Benchmark for Pb2(SO4)F2 (C2/c)

Density
- calculated, HSE06: 6.838 g/cm³
- calculated, r²SCAN+rVV10: 7.11 g/cm³
- calculated, r2SCAN: 6.98 g/cm³
- calculated, PBE: 6.67 g/cm³
- measured: 6.96 g/cm³ (grandreefite, single crystal, calculated from X-ray cell)

Volume
- calculated, r²SCAN+rVV10: 14.24 Å³/atom
- calculated, MACE-MPA-0 (machine-learned potential): 15.23 Å³/atom
- calculated, PBE: 15.18 Å³/atom
- calculated, r2SCAN: 14.5 Å³/atom
- calculated, PBEsol: 14.37 Å³/atom
- calculated, HSE06: 14.8 Å³/atom
- measured: 14.53 Å³/atom (diffraction)